Computed values

formula; symmetry; system; theory; calculated band gap E_g [eV]; measured
Y2V2Ge2C; I4/mmm; -; GGA-PBEsol; 0.00; -
MgTiCl4 (magnesium titanium chloride); P2/c, no. 13; -; r²SCAN+rVV10; 1.05; -
NiCo3Te8 (nickel cobalt telluride); P-3m1, no. 164; -; r²SCAN; 0.00; -
barium titanium sulfide; Cc, no. 9; start: r²SCAN; GW (G0W0 from r²SCAN); 1.49; BaTiS3 (hexagonal, P63cm): band gap 0.3 eV (approximate value)
CoNbF6 (cobalt niobium fluoride); P-1, no. 2; -; r²SCAN+U; 2.59; -
W2Co3Si; P63/mmc; -; r²SCAN; 0.00; -
Cu3TaO4 (copper tantalum oxide); C2/c, no. 15; -; r²SCAN; 1.43; -
Sr3Y2P4 (strontium yttrium phosphide); C2/c, no. 15; -; r²SCAN; 1.68; -
Rb3SbTe4; R3c, no. 161; start: HSE06; G0W0 from HSE06 with spin-orbit coupling; 2.00; -
indium monosulfide; Pnnm, no. 58; -; r²SCAN; 1.79; band gap 1.9 eV (single crystal, 300 K, optical measurements)
zinc-blende AlP; F-43m; -; HSE; 2.28; band gap 2.45 eV (300 K)
cesium dichloroiodide; R-3m, no. 166; -; r²SCAN; 2.54; -
TiSi3 (titanium silicide); P4/nmm, no. 129; -; r²SCAN; 0.00; -
Hf-W-Os compound HfWOs2; Fm-3m, no. 225; -; HSE; 0.00; -
BiPtS3 (bismuth platinum sulfide); P4/nmm, no. 129; -; r²SCAN+rVV10; 0.00; -
NiAs-type iron(II) oxide; -; -; HSE; 1.15; -
PO2; P2_1/m, no. 11; -; r²SCAN+rVV10; 4.74; -
Ta5SiC4; P6_3/mmc, no. 194; -; GGA-PBEsol; 0.00; -
Hf2N2Te; Cmc2_1, no. 36; -; HSE; 2.17; -
LiB2C5N; Pnma, no. 62; -; HSE; 1.03; -
Li12Zn7CrSi4O24; Pm; -; HSE; 1.21; -
WMoN4; P-6m2; -; HSE; 1.50; -
ScGaAl2O6; Pna21; -; r²SCAN; 4.93; -
K2Na2Li2Co2O5; P4_2/mnm, no. 136; -; r²SCAN+U; 2.84; -